Simulation summary

rhombohedral TiF (R3̄m)
functional: r²SCAN+D3(BJ)
volume: 13 Å³ per atom

tetragonal Bi₂ScO₄Br (P4/mmm)
functional: r2SCAN
volume: 16 Å³ per atom

tetragonal GaNi₂Co (P4/mmm)
functional: mBEEF
volume: 11 Å³ per atom

orthorhombic PtK₂S₂ (Cmc2₁)
functional: rev-vdW-DF2
volume: 25 Å³ per atom
lab value: PtK2S2 (Immm): volume 23.82 Å³/atom (diffraction)

tetragonal AgLa₅ (P4/mmm), +2% biaxial strain in the (110) plane
functional: MS-B86bl
volume: 34 Å³ per atom

tetragonal Al₂GaAs₃ (I4̄m2)
functional: PBEsol
volume: 23 Å³ per atom

rhombohedral AgLuSSe (R3̄m), +1.5% biaxial strain in the (11-20) plane
functional: r²SCAN+D3(BJ)
volume: 22 Å³ per atom

cubic Sc₆SiGeC₂ (Fm3̄m), +1.6% biaxial strain in the (001) plane
functional: HSE06
volume: 18 Å³ per atom

hexagonal Ni₃Co₂Ti₃ (P6̄2m)
functional: SG4
volume: 12 Å³ per atom

tetragonal HgPb₆Se₇ (I4/mmm)
functional: SevenNet-0 (machine-learned potential)
volume: 30 Å³ per atom

tetragonal Zr₂HfGeO₈ (P4̄2m)
functional: vdW-DF3-opt2
volume: 11 Å³ per atom

cubic NiMn₂Cr (Fm3̄m)
functional: PET-OMat-S (machine-learned potential)
volume: 12 Å³ per atom

TiSi2-type Al₂Ru, -0.75% uniaxial strain along [010]
functional: mBEEF
volume: 14 Å³ per atom

orthorhombic TiWTa (Amm2)
functional: SevenNet-0 (machine-learned potential)
volume: 17 Å³ per atom

trigonal ZnBeMgSe₃ (P3m1)
functional: HSE06
volume: 22 Å³ per atom

orthorhombic NiTiGe (Pnma), +1% uniaxial strain along [010]
functional: PBEsol
volume: 14 Å³ per atom

monoclinic Ni₁₀CoMn (C2/m)
functional: PET-OMat-S (machine-learned potential)
volume: 11 Å³ per atom

orthorhombic NiGe₂ (Pnnm)
functional: HSE06
volume: 15 Å³ per atom

tetragonal Al₄Ir₅RuMo₂ (I4/mmm), -0.8% uniaxial strain along [100]
functional: HSE06
volume: 14 Å³ per atom

monoclinic ZrHfCa₂SbP₃ (Pm)
functional: PET-MAD-S 1.6 (machine-learned potential)
volume: 23 Å³ per atom

rhombohedral Al₃PtLa₂ (R3̄m)
functional: PET-MAD-S 1.6 (machine-learned potential)
volume: 21 Å³ per atom

cubic Cu₃SbS₄ (P4̄3m), -1.2% uniaxial strain along [111]
functional: HSE06
volume: 20 Å³ per atom
lab value: unstrained Cu3SbS4 (I-42m): volume 19.55 Å³/atom (diffraction)

cubic CuRuScMg (F4̄3m)
functional: MACE-MPA-0 (machine-learned potential)
volume: 16 Å³ per atom

Ge3Si (R3m)
functional: LDA
volume: 22 Å³ per atom

rhombohedral Ti₂GeO (R3m)
functional: PBEsol
volume: 12 Å³ per atom

tetragonal ZrPS (P4/nmm)
functional: r2SCAN
volume: 17 Å³ per atom

monoclinic MgTe (C2/m)
functional: LDA
volume: 31 Å³ per atom
lab value: MgTe (P63mc): volume 32.42 Å³/atom (diffraction)

tetragonal ZnPbCd₂Se₄ (I4̄2m)
functional: PBEsol
volume: 29 Å³ per atom

orthorhombic CoAsTe (Pmn2₁)
functional: PBEsol
volume: 18 Å³ per atom

tetragonal PbBeSb₂ (I4̄2d), -1% biaxial strain in the (100) plane
functional: HSEsol
volume: 28 Å³ per atom

half-Heusler CdLiP (F4̄3m)
functional: PBEsol
volume: 18 Å³ per atom

tetragonal Ga₅PAs₄ (I4̄m2)
functional: PET-MAD-S 1.6 (machine-learned potential)
volume: 22 Å³ per atom